compound & symmetry & system & method & remark & result & measured \\
\hline
YAuBi2 & P4/nmm & (100) surface, 9.2 Å film & HSEsol & doubtful & density of electronic states g(E) within roughly 0.2 eV on either side of the Fermi level 0.403 states/eV per atom & - \\
Hf2FePtSb2(110) slab & I-42d & 10.9 Å film & GGA-PBEsol & - & E_vac − E_F 4.14 eV & - \\
Ca2Pd3Sn2 & R3m & - & MS-PBEl & - & density of electronic states g(E) within roughly 0.4 eV on either side of the Fermi level 0.489 states/eV per atom & - \\
SrPdP & P-6m2 & - & r2SCAN+D3(BJ)-ATM+SOC & - & calculated bandgap energy 0.00 eV & - \\
ordered Ga0.4Al0.6N(010) slab & C2/m & 8.2 Å film & HSE & - & calculated bandgap energy 3.38 eV & Ga0.4Al0.6N (alloy, wurtzite, P63mc): band gap 4.72 eV (film, 295 K, optical transmission) \\
La3Si2N3O4 & I-4m2 & neutral N monovacancy (site 1 of 2), 48-atom cell & HSE & doubtful & calculated maximum gap around the Fermi energy 0.646 eV & - \\
SnZnS2 & Cm & sheet, 1 layer & rVV10 & doubtful & E_vac − E_CBM 4.39 eV & - \\
Ti2PdN & R-3m & (11-20) surface, 7.3 Å film & r2SCAN+D3(BJ) & - & E_vac − E_F 3.48 eV & - \\
Mo8C3P & P422 & - & mBEEF & doubtful: it includes the strain energy of another functional's geometry & alloy formation enthalpy from the I4/mcm parent compounds Mo2P and Mo2C 49.38 meV per atom & - \\
Zr3Nb2CN4 & Cm & neutral Zr monovacancy (site 2 of 3), 30-atom cell, from the pure elements & optB88-vdW & doubtful: it includes the strain energy of another functional's geometry & E_form 2.60 eV & - \\
Ni2Au3CuSn6(11-20) slab & P-31m & 7.2 Å film & vdW-DF-cx & doubtful: it includes the strain energy of another functional's geometry & surface energy 1.09 J m⁻² & - \\
BeAg2SiS4 & I-4 & - & HSE & - & calculated maximum gap around the Fermi energy 3.417 eV; calculated energy separation between the highest filled and lowest empty states 3.417 eV & - \\
ScZrSnC & P-6m2 & neutral Sn self-interstitial, 32-atom cell & AM05 & - & density of electronic states g(E) within roughly 0.4 eV on either side of the Fermi level 0.357 states/eV per atom & - \\
VPt2S4Te2 & C2/m & 2D slab, 1 layer & DFT-LDA & doubtful & density of electronic states g(E) within roughly 0.2 eV on either side of the Fermi level 0.452 states/eV per atom; spin polarization near the Fermi level 81.23 %; maximum spin magnetic moment on a single atom 1.137 μ_B & - \\
LaZn2GaGe & P4/nmm & neutral Ge monovacancy, 40-atom cell & r2SCAN+D3(BJ)-ATM+SOC & - & density of electronic states g(E) within roughly 0.4 eV on either side of the Fermi level 0.254 states/eV per atom & - \\
ordered Sn0.5Ge0.5O2(110) slab & I41md & 9.2 Å film & HISS & - & calculated minimum direct band gap 4.551 eV & - \\